According to HSEsol, ScAl₄BN₆ [#156] (P = 4.5 GPa) has a calculated bandgap of 3.5 eV. At the r2SCAN level, SnO₂ [#15] (remark: doubtful) shows a directionally averaged hole effective mass (harmonic mean) of 1.654 mₑ. At the MACE-MPA-0 (machine-learned potential) level, Sn₂LaNbO₆ [#123] (remark: without LO-TO splitting) shows a highest-frequency Γ mode without LO–TO splitting of 774 cm^-1. According to r2SCAN, ThO₂ [#62] has a static dielectric constant κ of 36. In the lab, ThO2 (Fm-3m) shows a static permittivity of 20.4 (295 K, infrared ellipsometry). According to MS2, B2 RuAl [Pm-3m] has a volume of 13 A^3/atom. When RuAl (Pm-3m) is measured, the volume is 13.39 Å³/atom (diffraction). According to HSE06, HfZrTiSiO₈ [#3] ((100) biaxial strain, ε = +2%) has a calculated bandgap of 4.2 eV. According to PBE, LaCuOSe [P4/nmm] (-1% biaxial strain in the (001) plane) has a volume of 18 A^3/atom. When unstrained LaCuOSe (P4/nmm) is measured, the volume is 18.19 Å³/atom (diffraction). According to PBEsol, α-Ta₂C [#164] ((0001) biaxial strain, ε = -1%) has a volume of 13 A^3/atom. As measured, unstrained Ta2C (P-3m1) has a volume of 13.77 Å³/atom (293 K, diffraction). According to PBE+D3(BJ), B2NP [P-6m2] (at 3 GPa) has a calculated bandgap of 0.4 eV. According to PET-MAD-S 1.6 (machine-learned potential), ordered CdSe₀.₅Te₀.₅ [#156] ((0001) biaxial strain, ε = +1.5%) (remark: without LO-TO splitting) has a highest-frequency Γ mode without LO–TO splitting of 166 cm^-1. At the HSE06 level, α-GeSe (+1.5% strain along [001], no Poisson relaxation) shows a calculated bandgap of 1.5 eV. As measured, unstrained GeSe (Pnma) has a band gap of 1.0 eV (single crystal, optical absorption). According to PET-MAD-S 1.6 (machine-learned potential), TiSi₄C₅ [#119] has a bulk modulus B0 of 201 GPa. According to PBEsol, Ba₄As₃ [#220] (under uniaxial strain of -1.5% in the [001] direction) has a volumetric mass density of 5.456 g cm⁻³, an average nearest-neighbor distance of 3.247 Å, a shortest Ba–neighbor distance in the first coordination shell of 3.240 Å, a longest Ba bond length in the first coordination shell of 3.798 Å and an average transverse strain of 0.346 %. At the PBE level, Hf₂Zr₂N₃ [#160] ((0001) biaxial strain, ε = -0.8%) shows a lattice strain perpendicular to the (0001) planes of 0.491 %. At the LDA level, Fe2Co [Fmmm] (-1.5% biaxial strain in the (010) plane) shows a net spin moment of 2.3 μB per atom. At the PBE level, Li₈Ca₃Co₄ [#225] shows a volume of 18 A^3/atom. At the PBEsol level, MoRu3 [P-6m2] shows a volume of 14 A^3/atom. At the PET-OMAD-S (machine-learned potential) level, CaHg₂Bi₂ [#164] shows a minimum optical phonon frequency ω_min at the Γ point (imaginary modes negative) of 31.48 cm^-1. At the MACE-MPA-0 (machine-learned potential) level, WSiO₄ [#216] (P = 1.5 GPa) shows a volume of 23 A^3/atom. According to PBE+U, Tl5CoF8 [R-3m] has a formation enthalpy of -2.1 eV per atom. According to r2SCAN, CrFeAs [#189] (remark: not the ground state; doubtful: it includes the strain energy of another functional's geometry) has a formation enthalpy of 0.0 eV per atom. According to PBE, TaInAs [#5] has an electronic DOS in a window of about ±0.2 eV centered on the Fermi energy of 0.464 states/eV per atom. According to PBEsol, CoAgCu₂ [#25] has a volume of 13 A^3/atom. According to SevenNet-l3i5 (machine-learned potential), LaTiBiO₆ [#149] has a Hill shear modulus of 42.60 GPa, an isotropic Young's modulus in the Voigt–Reuss–Hill (VRH) scheme of 114.0 GPa, an elastic constant C11 of 210.1 GPa, an elastic constant C12 of 118.9 GPa, an elastic constant C13 of 81.39 GPa and an elastic constant C33 of 126.9 GPa.